[DFT-r2SCAN] In3Al2P3Sb2 (R3m): volume = 27.1 Å³ per atom
[PET-OMAD-S (machine-learned potential)] CsCuC2 (P42/mmc), uniaxially strained by +1.5% along [110]: volume = 27.2 Å³ per atom
[r²SCAN+rVV10] Hf2TiMnAl3 (P6mm), -1% uniaxial strain along [11-20] (remark: doubtful): volume = 17.0 Å³ per atom
[DFT-r2SCAN] CsSiS3 (P-1), uniaxially strained by +1.5% along [100]: volume = 28.5 Å³ per atom
[BEEF-vdW] BaSr2Zn3O6 (C2): volume = 16.6 Å³ per atom
[MACE-MPA-0 (machine-learned potential)] In6N2P3As (P3m1): volume = 23.2 Å³ per atom
[DFT-PBEsol] Sr4Au4As3P (Imm2): volume = 24.9 Å³ per atom
[DFT-PBEsol] Zn2GaAl3O8 (R-3m), under biaxial strain of +2.4% in the (0001) plane: volume = 10.0 Å³ per atom
[PET-OMat-S+D3(BJ) (machine-learned potential)] gallium monochloride (GaCl) (Cmcm), uniaxially strained by -0.8% along [001] (remark: doubtful: it relaxed to a cell whose proportions differ from the given one's by over 8%): volume = 26.3 Å³ per atom
[DFT (LDA)] IrRhZnAl (F-43m), under biaxial strain of -2.4% in the (110) plane: volume = 12.6 Å³ per atom
[DFT-HSE06] Y2AlSi2 (Immm): volume = 20.2 Å³ per atom [experiment: volume = 20.17 Å³/atom (diffraction)]
[DFT-r2SCAN] sodium diselenide (NaSe) (R3m): volume = 25.5 Å³ per atom
[SevenNet-0 (machine-learned potential)] Ir2RhZn (I-4m2): volume = 14.2 Å³ per atom
[SevenNet-0 (machine-learned potential)] Mg2SiTe4 (I-42m) (remark: doubtful: it relaxed to a cell whose proportions differ from the given one's by over 8%): volume = 34.2 Å³ per atom
[DFT-HSE06] Na2Fe2OSe2 (I4/mmm): volume = 17.9 Å³ per atom
[r²SCAN+SOC] SrMgAg2 (R-3m): volume = 26.2 Å³ per atom